With PET-MAD-S 1.6 (machine-learned potential), we obtain for In2NSb (P4/mmm) a ΔHf of 0.75 eV per atom.

Calculations on InGaPAs (P3m1) with PET-OMAD-S (machine-learned potential) yield a ΔHf of -0.23 eV per atom.

Calculations on SrKCO3F (P-6m2, No. 187) with GGA-PBE yield an effective mass of electrons of 0.62 m₀.

With GW (G0W0@PBE), we obtain for ZrHfO4 (P-4m2, No. 115) (+1% uniaxial strain along [110]) a calculated lowest direct bandgap of 5.914 eV.

With PET-OMat-S (machine-learned potential), we obtain for B5AlN4P2 (Cm, No. 8) a bulk modulus K of 112 GPa.

Calculations on cubic TiPbO3 (Pm-3m, No. 221) with HSEsol yield a calculated band gap Eg of 2.70 eV.

With r²SCAN, we obtain for Si3Ge5 (Pmm2, No. 25) (-0.75% biaxial strain in the (100) plane) (remark: without LO-TO splitting) a highest Γ-point phonon frequency of 479 cm⁻¹.

With GGA-PBE, we obtain for KScHf2O6 (P4/mmm) a cell volume per atom of 13.5 A^3/atom.

Calculations on GaN (P63/mmc) with PBE0@PBE yield a calculated band gap Eg of 3.22 eV. When GaN (P63mc) is measured, the band gap is 3.4 eV (bulk).

Calculations on Ni2Co2GeSi (P-6m2, No. 187) (on the lattice of Ir2Ni2GeSi) with GGA-PBE yield a magnetic moment per atom of 0.31 μB per atom.

With GGA-PBEsol, we obtain for GaBAsSb (R3m, No. 160) a ΔHf of 0.22 eV per atom.

With GGA-PBEsol, we obtain for Sr2NbTiO6 (I4/m) a cell volume per atom of 12.3 A^3/atom.

With GGA-PBE, we obtain for Au5Sn (R32) (-2.25% biaxial strain in the (0001) plane, other dimensions held) a DOS within ~0.2 eV of EF of 0.246 states/eV per atom and a direction-averaged in-plane stress σip (positive for tension) of -6.888 GPa.

With GGA-PBE, we obtain for Al9ScLu2 (P-3m1, No. 164) a DOS within ~0.4 eV of EF of 0.347 states/eV per atom.

Calculations on Fe3Mn (P-6m2, No. 187) with PW91 (remark: doubtful: it includes the strain energy of another functional's geometry) yield an energy per atom referenced to the P2/m structure of 52.83 meV/atom.

Calculations on SnZrBa2O6 (Fm-3m, No. 225) with rigid-ion Morse (force field) yield a cell volume per atom of 14.4 A^3/atom.

Calculations on Si5C3Ge2 (I-4m2, No. 119) (at 3 GPa) with LDA yield a calculated band gap Eg of 0.00 eV.

With GGA-PBE, we obtain for SnTiBa2O6 (Fm-3m, No. 225) (-0.8% biaxial strain in the (001) plane) a calculated lowest direct bandgap of 3.178 eV.

With MACE-MPA-0 (machine-learned potential), we obtain for NiCrBAs (Pm, No. 6) (at 6 GPa) a cell volume per atom of 11.0 A^3/atom.

Calculations on Mo2InCsO8 (P-3m1, No. 164) with SCAN yield a cell volume per atom of 19.9 A^3/atom.

With PET-OMat-S (machine-learned potential), we obtain for FeZnC2O6 (R-3, No. 148) a G_VRH of 51.70 GPa, a modulus of elasticity (Hill average) of 133.8 GPa, an elastic stiffness constant C11 of 229.3 GPa, an elastic stiffness constant C12 of 89.44 GPa, an elastic stiffness constant C13 of 58.96 GPa and an elastic stiffness constant C33 of 140.2 GPa.

With GFN1-xTB (tight binding), we obtain for SnGe (Cm, No. 8) (+0.5% biaxial strain in the (001) plane) an elastic strain energy of 0.697 meV/atom and a direction-averaged in-plane stress σip (positive for tension) of 1.070 GPa.

Calculations on Nb3Mg (Pm-3n, No. 223) with PET-OMAD-S (machine-learned potential) yield a ΔHf of 0.24 eV per atom.

With LDA, we obtain for a nanosheet of C (remark: without LO-TO splitting) a highest Γ-point phonon frequency of 1601 cm⁻¹.

Calculations on Sb4Se3Te3 (Cm, No. 8) with LDA yield a cell volume per atom of 28.4 A^3/atom.

With LDA, we obtain for Ti7ZrN4 (Cm, No. 8) (+1% biaxial strain in the (001) plane) a calculated band gap Eg of 0.00 eV.

With GGA-PBEsol, we obtain for NiIrDy2 (Fm-3m, No. 225) (+1.5% uniaxial strain along [001], other dimensions held) a magnetic moment per atom of 2.41 μB per atom.

Calculations on RuSe2 (Pnnm, No. 58) with HSEsol yield a calculated lowest direct bandgap of 1.908 eV.

With PBE+D3(BJ), we obtain for beta-InSe (P63/mmc, No. 194) (-4.5% biaxial strain in the (0001) plane) a cell volume per atom of 27.7 A^3/atom.

With PBE0, we obtain for trigonal FePO4 (-0.5% biaxial strain in the (11-20) plane) (remark: not the ground state) a maximum local spin moment of 4.205 μB. Experiment gives FePO4 (Pnma) an ordered moment of 4.15 μB (for Fe, at 2 K, by neutron diffraction, on a powder).

With rSCAN, we obtain for SnGe4C (P3m1, No. 156) a DOS within ~0.2 eV of EF of 0.125 states/eV per atom.

Calculations on 10H-ZnS with PBE0@PBE yield a calculated lowest direct bandgap of 4.068 eV. In experiments on ZnS (β, F-43m), the band gap is 3.54 eV (300 K).